First-principles data

| formula | space group | case | theory | remark | result | lab value |
|---|---|---|---|---|---|---|
| Ba$_2$BO$_3$Cl | P-3m1 | - | HSE06 | - | volumetric mass density 4.364 g/cm3; nearest-neighbor distance averaged over all atoms 2.028 Å; a-axis lattice constant 5.489 Å; lattice parameter c 10.76 Å; average nearest-neighbor distance around Cl (CN = 5) 3.289 Å | - |
| AgAu | P-3m1 | - | r2SCAN | - | D(E) averaged from about 0.2 eV below to about 0.2 eV above E$_F$ 0.278 states/eV per atom; mean Fermi velocity ⟨v$_F$⟩ 13.22 10⁵ m/s; free-carrier plasma energy averaged over all directions 8.704 eV; intraband plasma frequency ω$_p$ (E ∥ ab) 9.212 eV; c-axis Drude plasma frequency 7.587 eV; ρ$_{0λ}$ averaged over transport directions 9.050 10⁻¹⁶ Ω m² | Au0.5Ag0.5 (alloy, Fm-3m): plasma energy = 9.02 eV (film, Drude term of a Drude plus two-critical-point model) |
| WV$_6$O$_{12}$ | R-3 | - | r2SCAN | - | lowest zone-centre optic mode frequency (negative when imaginary) 160.6 cm-1 | - |
| CuPdV$_3$ | I4mm | - | PBEsol | - | lowest zone-centre optic mode frequency (negative when imaginary) 136.1 cm-1; 300 K lattice-scattering resistivity in the basal plane 32.04 μΩ cm; c-axis ρ$_e$-ph at 300 K 61.76 μΩ cm; electron-phonon mass enhancement parameter λ 0.443; electron MFP at 300 K 3.938 nm | - |
| CrAu$_2$O$_2$ | P-3m1 | +0.5% (0001) biaxial strain | LDA | doubtful: the k-mesh, or the interpolation on it, may be too coarse | magnetic moment per atom 0.54 μ_B/atom | - |
| NiAs-type VP | - | starting from the NiAs-type structure | MS2 | - | calculated energy band gap 0.00 eV | - |
| Ta2TiMo9 | Immm | - | OFR2 | - | formation energy per atom -0.12 eV/atom | - |
| Co$_2$LaB$_2$ | Fddd | using the YCo$_2$B$_2$ cell parameters | r2SCAN | - | electrical resistivity at 300 K 29.8 μΩ cm | unstrained Co2LaB2 (I4/mmm): resistivity = 70 μΩ cm (polycrystal, 300 K, DC four-probe) |
| SnSi7Ge2 | Cm | - | PET-OMAD-S (machine-learned potential) | - | bulk modulus K 76 GPa | - |
| V5Pb | Cmmm | - | HSE12s | - | atomic volume 14.5 Å³/atom | - |
| RaTe$_2$ | C2/c | - | mTASK | - | directionally averaged hole effective mass (harmonic mean) 1.168 m₀ | - |
| SiP | R3m | - | HSE12s | - | calculated energy band gap 0.76 eV | SiP (Cmc21): band gap = 1.71 eV |